GaReBe₄ (space group F4̄3m)
functional: MS2
DOS within ~0.2 eV of E_F: 0.543 states/eV per atom

Cu₂Ag₂PF (space group P4mm), under 5 GPa
functional: DFT-LDA
volumetric strain: -8.740 %

zinc-blende ZnO
functional: PET-MAD-S 1.6+D3(BJ) (machine-learned potential)
G_H: 38.33 GPa
Hill-averaged Young's modulus: 106.0 GPa
C11: 172.3 GPa
C12: 138.8 GPa
C44: 65.97 GPa
Voigt-Reuss-Hill Poisson ratio ν_VRH: 0.382
lab value: ZnO (P63mc): Young's modulus = 123.5 GPa (ceramic, pore-free); ZnO (wurtzite, P63mc): Poisson's ratio = 0.353 (single crystal, average computed from measured stiffnesses); ZnO (zincite, P63mc): shear modulus = 46.3 GPa (single crystal, 298 K, constant electric field)

In₄P₃As (space group Amm2)
functional: GFN1-xTB (tight binding)
lowest zone-center optical phonon frequency (negative if imaginary): 29.03 cm⁻¹

BN (space group Fmm2), at 1 GPa
functional: GFN1-xTB (tight binding)
remark: without LO-TO splitting
maximum zone-center phonon frequency (no LO-TO splitting): 1261 cm⁻¹
lab value: BN (hexagonal, AA' stacking, P63/mmc) at ambient pressure: highest zone-centre phonon = 1366 cm⁻¹ (Raman spectroscopy)

CuAu-ordered AlGaN₂, +2% biaxial (001) strain at constant perpendicular cell length
functional: GGA-PBE
ΔE vs. the undeformed cell: 10.73 meV/atom
average in-plane stress (tensile positive): 7.532 GPa

caesium germanium bromide (CsGeBr₃) (space group Pm3̄m), lattice fixed to that of CsSnBr₃
functional: GGA-PBEsol
directional harmonic mean hole mass ⟨1/m_h*⟩⁻¹: 0.120 mₑ

InCuS2 (space group P3m1), on the lattice of ScCuS2
functional: GGA-PBEsol
theoretical lowest direct bandgap: 0.738 eV
lab value: unstrained InCuS2 (I-42d): band gap = 1.53 eV (bulk)

CdPbSSe (space group R3m), under biaxial strain of +3% in the (0001) plane
functional: LAK
conduction-band effective mass: 0.28 mₑ

ZnMgO₂ (space group P3m1), P3m1 atomic arrangement with 38% mixed pairs
functional: SevenNet-0 (machine-learned potential)
formation energy per atom: -2.1 eV/atom

Ge₅Si₃C₂ (space group R3m), under biaxial strain of +1.5% in the (0001) plane
functional: MACE-MPA-0 (machine-learned potential)
volume: 18 Å^3/atom

ZrTe₂I₂, two-dimensional (2D) nanosheet
functional: r²SCAN+SOC
electron affinity (EA): 4.3 eV

InMnF3 (space group R3m)
functional: GGA-PBE
remark: doubtful
directional harmonic mean hole mass ⟨1/m_h*⟩⁻¹: 1.431 mₑ

Nb₂TaZrHfN₅ (space group Imm2)
functional: GGA-PBE
formation energy per atom: -1.3 eV/atom

Sc₂GaLaO₆ (space group R3)
functional: GGA-PBE
directional harmonic mean hole mass ⟨1/m_h*⟩⁻¹: 1.833 mₑ

V₂Pb₂Te₅ (space group P3̄m1)
functional: rVV10
DOS within ~0.2 eV of E_F: 0.761 states/eV per atom
electron spin polarization in an energy window around E_F: 91.33 %
highest spin moment of any atom: 2.084 μB

Fe2Co3Ni3 (space group Pmmm)
functional: PET-OMat-S (machine-learned potential)
lowest zone-center optical phonon frequency (negative if imaginary): 154.5 cm⁻¹

Ge₃C (space group P3m1)
functional: GGA-PBE
DOS within ~0.2 eV of E_F: 0.180 states/eV per atom
G_H: 47.16 GPa
Hill-averaged Young's modulus: 119.5 GPa
C11: 133.7 GPa
C12: 58.06 GPa
C13: 46.29 GPa

Hf₂SrCaO₆ (space group P4/mmm)
functional: GGA-PBEsol
remark: doubtful
directional harmonic mean hole mass ⟨1/m_h*⟩⁻¹: 1.228 mₑ

Ti₂CSn MAX phase, under biaxial strain of +1.6% in the (0001) plane
functional: GGA-PBEsol
remark: without LO-TO splitting
maximum zone-center phonon frequency (no LO-TO splitting): 607 cm⁻¹

Cu3NbTe2S2 (space group Cmm2)
functional: r²SCAN
theoretical bandgap: 1.2 eV

AlGa₅N₆ (space group P3m1), under biaxial strain of +1.6% in the (0001) plane
functional: GGA-PBEsol
a-axis lattice constant: 3.220 Å
lattice parameter c: 15.34 Å
theoretical density: 5.538 g/cm3
average distance from each atom to its closest neighbor: 1.947 Å
distance from nitrogen to the closest atom in its first coordination shell: 1.899 Å
longest N–neighbour distance in the first coordination sphere: 1.962 Å

CoNi4Cu5 (space group P-6m2), at 20 GPa
functional: GGA-PBEsol
a-axis lattice constant: 2.400 Å
lattice parameter c: 19.96 Å
theoretical density: 10.20 g/cm3
average distance from each atom to its closest neighbor: 2.400 Å
distance from cobalt to the closest atom in its first coordination shell: 2.400 Å
longest Co–neighbour distance in the first coordination sphere: 2.443 Å

niobium phosphide (NbP) (space group I4₁md)
functional: PBE0
theoretical bandgap: 0.0 eV
lab value: band gap = 0 eV (a metal, no gap)

Na2CuMnF7 (space group Imma)
functional: PBE+U
volume: 13 Å^3/atom

Ru₃LaSi₂ (space group P6/mmm), under biaxial strain of -1.6% in the (0001) plane
functional: MACE-MPA-0 (machine-learned potential)
ΔE vs. the undeformed cell: 4.005 meV/atom
average in-plane stress (tensile positive): -2.309 GPa

YGaN₂ (space group R3m)
functional: PBE0@PBE
theoretical lowest direct bandgap: 3.006 eV

Mg₂GeSiN₄ (space group Pc)
functional: HSE06@PBE
theoretical lowest direct bandgap: 4.976 eV

CuAg₂Co (space group Pmm2)
functional: MS2
net magnetic moment μ: 0.5 μ_B/atom

Zr₂SrBaO₆ (space group Imm2), under 16 GPa
functional: r²SCAN
remark: doubtful
directional harmonic mean hole mass ⟨1/m_h*⟩⁻¹: 7.110 mₑ

In₅As₂Sb₃ (space group R3m)
functional: PET-OMat-S (machine-learned potential)
formation energy per atom: -0.1 eV/atom

aluminum nitride (AlN) (space group F4̄3m)
functional: optB86b-vdW
volume: 11 Å^3/atom
lab value: AlN (P63mc): volume = 10.43 Å³/atom (diffraction)